Within r2SCAN, Sn₆Ge₃Si₅ (P1) is found to have a lattice constant a of 4.210 Å, a lattice constant b of 9.489 Å and a lattice constant c of 10.25 Å.
Sc₃Ga₂B₄Al₃N₁₂ (P3) was studied in MACE-MPA-0 (machine-learned potential), where its highest zone-centre vibration of the computed cell equals 918.2 cm⁻¹.
GeSiO₄(001) surface (P4̄2₁m) (thickness t = 5.6 Å) was studied in LDA (remark: doubtful: it includes the strain energy of another functional's geometry), where its surface energy equals 1.93 J/m2.
BiCrS₂Br₂ (Pmm2) was studied in rev-vdW-DF2, where its formation energy equals -0.70 eV/atom.
ZnGeO₃ (R32) was studied in MACE-MPA-0 (machine-learned potential), where its formation energy equals -1.65 eV/atom.
HfSiO₄ (Cmmm) was studied in PBE, where its volume equals 10.4 Å³/atom. Measurements on HfSiO4 (I41/amd) find a volume of 10.73 Å³/atom (diffraction).
Neutral Si_Ge in Ge₃Si₃N₈ (R3) (28-atom cell, chemical potentials of the pure elements) was studied in LAK (remark: doubtful: it includes the strain energy of another functional's geometry), where its formation energy equals -2.78 eV.
An ultrathin sheet of Bi₂Sb₂S₃Te₃ (Cm) (layer number N = 1) was studied in LDA, where its ionization energy equals 5.69 eV.
Within PBE, P_S (site 3 of 4) in WMo₃S₈ (Pmm2) (sublattice concentration 1/16) (remark: doubtful: it includes the strain energy of another functional's geometry) is found to have a substitution energy of 1.71 eV.
A (110)-cut slab of FeRh (film thickness ~11 Å) was studied in PBE, where its density of states within about 0.2 eV of the Fermi level equals 0.889 states/eV per atom, its spin polarisation near the Fermi level equals -67.48 % and its largest spin moment on one atom equals 3.220 μB.
The (11-20) surface of Cd2PI (P3m1) (8.7 Å film) was studied in PBEsol, where its electron affinity equals 3.95 eV.
Within PBEsol, InGa₂P₃(100) surface (Imm2) (thickness t = 7.9 Å) is found to have an ionization energy of 5.30 eV.
Within PBE, Se substituting for Cl in Cs2HfCl6 (Fm-3m) (1 in 24) is found to have a lattice constant a of 10.75 Å, a mean distance from the doped site to its nearest neighbour of 2.648 Å and a change in volume per atom of 0.836 %.
Within PET-OMAD-S (machine-learned potential), Li₅In₄(112̄0) surface (P3̄m1) (thickness t = 7.1 Å) is found to have a surface energy of 0.61 J/m2.
Within PBE, neutral Va_Zr in ZrTaC₂ (R3̄m) (28-atom cell, chemical potentials of the pure elements) (remark: doubtful: it includes the strain energy of another functional's geometry) is found to have a formation energy of 5.87 eV.
Within LDA, LaNi₂P₂(100) surface (I4/mmm) (thickness t = 8.0 Å) is found to have a surface energy of 1.56 J/m2.
LiZn(001) surface (Fd3̄m) (thickness t = 5.9 Å) was studied in LDA, where its work function equals 3.43 eV.
Neutral Va_W in NbWTe₄ (P6̄m2) (periodic cell with 24 atoms) was studied in rev-vdW-DF2, where its mean outward shift of the defect site's first shell of neighbours equals -0.070 Å and its largest shift of a host atom equals 0.149 Å.
Within PBEsol, InGa(110) surface (Pm3̄m) (thickness t = 10.0 Å) is found to have a mean distance to the nearest neighbour of 2.990 Å, a distance between the film's outermost nuclei of 7.355 Å and a shortest distance between two atoms of 2.976 Å.
The (101) surface of BaCr2As2 (I4/mmm) (11.5 Å film) was studied in PBEsol (remark: not the ground state), where its mean distance to the nearest neighbour equals 2.586 Å, its distance between the film's outermost nuclei equals 10.35 Å and its shortest distance between two atoms equals 2.391 Å.
Within MACE-MPA-0 (machine-learned potential), InGaAl2O6 (Cm) is found to have a volume of 11.3 Å³/atom.
Within PBEsol, TiSi(010) surface (Cmmm) (thickness t = 10.3 Å) is found to have a surface energy of 1.40 J/m2.
Within r2SCAN, neutral Liᵢ in Th3P4-type Hf₃N₄ (nitrogen-rich, 28 atoms/cell) is found to have a formation energy of 4.13 eV.
Within PBEsol, the (11-20) surface of MgZnSe2 (R3m) (12.2 Å film) is found to have a surface energy of 0.43 J/m2.
Within PBE, zinc-blende InSb (F-43m) is found to have a lattice constant a of 6.641 Å. Measurements on InSb (F-43m) find a = 6.48 Å (300 K).
Within PBEsol, rock-salt BaTe(110) surface (thickness t = 17.5 Å) (remark: doubtful: it includes the strain energy of another functional's geometry) is found to have a surface energy of 0.56 J/m2.
Within GFN1-xTB (tight binding), Ga substituting for Ge (site 1 of 3) in GeC (C2) (1 in 15) is found to have a density of states within about 0.4 eV of the Fermi level of 0.301 states/eV per atom.
MgHg₂Te₃ (I4̄m2) was studied in PBE+D3(BJ) (remark: doubtful: the gap is so narrow that the bands may be crossed or inverted), where its calculated band gap equals 0.12 eV.
Within r2SCAN, neutral Va_N (site 3 of 4) in YSc₅N₆ (P2/m) (periodic cell with 24 atoms) is found to have a mean outward shift of the defect site's first shell of neighbours of 0.062 Å and a largest shift of a host atom of 0.108 Å.
Neutral Cr_Ti (site 2 of 2) in Ti₃CrN₄ (P4/mmm) (32-atom cell, chemical potentials of the pure elements) was studied in r2SCAN, where its formation energy equals 2.41 eV.
Cd₄TeSSe₂ (Cm) was studied in r2SCAN, where its density equals 5.397 g/cm³, its mean distance to the nearest neighbour equals 2.629 Å, its lattice constant a equals 16.14 Å, its lattice constant b equals 4.377 Å, its lattice constant c equals 7.558 Å and its β of the conventional cell equals 117.9 °.
Within MACE-MPA-0 (machine-learned potential), Lu₂ScAlO₆ (R3) is found to have a bulk modulus of 173 GPa.